Simulation summary

With r2SCAN, we obtain for α-Ge3N4 (+2.4% [11-20] uniaxial strain) (remark: without LO-TO splitting) a highest-frequency Γ mode without LO–TO splitting of 894 1/cm. In the lab, unstrained Ge3N4 (Fd-3m) shows a highest zone-centre phonon of 856 cm⁻¹ (powder, Raman spectroscopy).
Calculations on Al2B3P4As (No. 160) with PBEsol (remark: doubtful: the gap is so narrow that the bands may be inverted) yield an effective mass of electrons of 0.37 m0.
Calculations on SnGe3Si8 (P3m1) with PBEsol yield an elastic tensor component C44 of 46.64 GPa, an isotropic Poisson ratio (VRH) of 0.244, a Vickers hardness (empirical model) of 7.452 GPa, a longitudinal sound speed in the polycrystalline material of 6.379 km/s, a transverse elastic wave velocity in the polycrystal of 3.714 km/s and a ΘD (elastic) of 439.7 K.
With PBEsol, we obtain for ScPd2Zn3 (No. 191) an intrinsic resistivity at 300 K of 14.6 μΩ·cm.
Calculations on TaNb (No. 227) with LDA (VWN) yield a DOS near EF (about ±0.2 eV) of 1.422 states/eV per atom and a mean magnitude of the group velocity on the Fermi surface of 5.400 10⁵ m/s.
With HSE06+D3, we obtain for CaClI (No. 12) (-1.5% [001] uniaxial strain) (remark: without LO-TO splitting) a highest-frequency Γ mode without LO–TO splitting of 242 1/cm.
With HSE06, we obtain for Ba3Bi2Se6 (No. 166) (with the lattice vectors of Sr3Bi2Se6) a calculated Eg of 1.06 eV.
Calculations on Y5N4 (No. 166) with vdW-DF3-opt2 yield a DOS near EF (about ±0.2 eV) of 0.266 states/eV per atom.
Calculations on MgAgP (No. 129) with LAK yield a calculated Eg of 0.29 eV.
Calculations on CrO2 (Fm-3m) (on the lattice of WO2) with r²SCAN+SOC yield a net magnetization of 0.67 Bohr magnetons per atom. Experiment gives unstrained CrO2 (P42/mnm) a saturation moment per atom of 0.677 μB.
With SevenNet-l3i5 (machine-learned potential), we obtain for CuCdInS3 (Cm) (remark: without LO-TO splitting) a highest-frequency Γ mode without LO–TO splitting of 305 1/cm.
Calculations on Ta6W4CuRh (I4/mmm) with PBEsol yield a ΔEf of -0.10 eV atom⁻¹.
With r2SCAN, we obtain for Pd3Au (No. 139) (under biaxial strain of -1.5% in the (100) plane) a DOS near EF (about ±0.2 eV) of 1.460 states/eV per atom, a mean magnitude of the group velocity on the Fermi surface of 2.483 10⁵ m/s, an E(ε) − E(0) of 2.093 meV/atom and an average in-plane stress (tensile positive) of -1.600 GPa.
With HSE06, we obtain for L21 ScCo2Sn (external pressure of 15 GPa) (remark: doubtful; without LO-TO splitting) a highest-frequency Γ mode without LO–TO splitting of 297 1/cm.
Calculations on HgPb3STe3 (No. 160) with PET-OMAD-S+D3(BJ) (machine-learned potential) yield an atomic volume of 38.2 Å³/atom.
Calculations on Mg6TiO8 (Fm-3m) with MS1 yield a ΔEf of -2.92 eV atom⁻¹.